DFT results

zirconium germanate in Cmmm | rigid-ion Morse (force field) | bulk modulus: 275 GPa [measured: ZrGeO4 (I41/a): bulk modulus 238 GPa (high-pressure angle-dispersive powder X-ray diffraction)]
In2Ga2AlSb5 in R3m, (11-20) surface, 9.0 Å film | revTPSS (remark: doubtful: it includes the strain energy of another functional's geometry) | surface energy: 0.40 J/m²
HfTi2VO8 in Cmm2, substitutional Bi on the Ti site (site 2 of 2), 1/4 substitution | r²SCAN | density of states within about 0.4 eV of the Fermi level: 0.060 states/eV per atom | spin polarisation near the Fermi level: 73.51 % | net spin moment of the cell: 1 μB | largest spin moment on one atom: 0.672 μB
HfTeS2, 2D sheet | PW91 | density of states within about 0.4 eV of the Fermi level: 0.098 states/eV per atom